Calculated properties

crystal; space group; system; measured; method; remark; result
ReRh3As4; Pm; -; -; AM05; -; mean atomic volume 15.6 A^3/atom
GeH4; C2/c; pressurized to 2 GPa; -; rev-vdW-DF2; -; hole effective mass (harmonic mean over directions) 0.851 m0
FePdSrSb2; F222; -; -; PET-OMat-S (machine-learned potential); -; heat of formation -0.45 eV per atom
SnNi5; R32; antiferromagnetic order between adjacent (10-10) planes; -; AM05; -; "electronic density of states near the Fermi level (within about 0.4 eV) 1.521 states/eV per atom; max. atomic spin moment ms 0.000 μ_B"
Ba2GeO4; I4/mmm; -; -; MACE-MPA-0 (machine-learned potential); -; heat of formation -2.44 eV per atom
Na3Mn2BiO6; C2; +2.25% biaxial strain in the (001) plane, other dimensions held; -; r2SCAN; -; "max. atomic spin moment ms 3.687 μ_B; E_strained − E_unstrained 9.912 meV atom⁻¹; mean in-plane stress σ∥ (positive = tensile) 5.659 GPa"
Al2CaS4; I422; -; Al2CaS4 (Fddd): optical gap 4.83 eV (at 13 K, by optical absorption, on a single crystal); HSE06; -; computed lowest direct bandgap 4.830 eV
WV2Ti; Immm; under biaxial strain of -1% in the (100) plane; -; r2SCAN; -; "electronic density of states near the Fermi level (within about 0.2 eV) 1.282 states/eV per atom; mean carrier speed at the Fermi energy 3.199 10⁵ m/s; E_strained − E_unstrained 2.939 meV atom⁻¹; mean in-plane stress σ∥ (positive = tensile) -3.086 GPa"
La2Sc4As2S; Cm; -2.4% biaxial strain in the (001) plane; -; PBEsol; -; "electronic density of states near the Fermi level (within about 0.2 eV) 0.915 states/eV per atom; E_strained − E_unstrained 9.417 meV atom⁻¹; mean in-plane stress σ∥ (positive = tensile) -2.768 GPa"
AlGaInSb3; P3m1; -; -; PBEsol; -; heat of formation -0.08 eV per atom
ZrSiC2; R3m; -; -; r²SCAN+rVV10; -; heat of formation 0.30 eV per atom
WMoO5; Amm2; -; -; PET-OMat-S (machine-learned potential); -; "VRH shear modulus G 77.30 GPa; E_VRH 202.2 GPa; VRH Poisson's ratio 0.308; longitudinal sound velocity vl (polycrystalline) 6.775 km s⁻¹; isotropic aggregate VS 3.570 km s⁻¹; Debye characteristic temperature from elastic data 492.2 K"
Sr2RuBiO6; Fm-3m; -; -; HSE06; -; magnetic moment per atom 0.30 Bohr magnetons per atom
C10H12O8; P-1; at 6 GPa; -; LDA; doubtful; hole effective mass (harmonic mean over directions) 3.211 m0
O; P41212; pressurized to 2 GPa; -; LC-ωPBE; -; magnetic moment per atom 1.00 Bohr magnetons per atom
HfBaN2O8; P-3; -; -; DD-r²SCANH; -; computed electronic band gap 7.32 eV
Ir3Fe; Cmcm; -1% biaxial strain in the (001) plane; -; PBEsol+DMFT; -; computed electronic band gap 0.00 eV
V2Se3; R-3c; -; -; HSE03; -; computed electronic band gap 0.00 eV
Pd8TeSe; C2; under biaxial strain of +1% in the (001) plane; -; PET-MAD-S 1.6 (machine-learned potential); -; mean atomic volume 16.1 A^3/atom
BeCdMg3SeTe4; Cm; -; -; MACE-MPA-0 (machine-learned potential); -; compression modulus 41 GPa
HgCdTl4Si2Se8; P-42m; -; -; HSE06; -; computed electronic band gap 1.43 eV
Ni2PtFe6; P-3m1; -; -; PET-OMat-S (machine-learned potential); -; heat of formation 0.04 eV per atom
AlGa2P3; Cm; under biaxial strain of +1% in the (010) plane; -; WC; -; me* 0.28 m0
GaIr2B2; I4/mmm; -; -; MN12-SX; -; computed electronic band gap 0.00 eV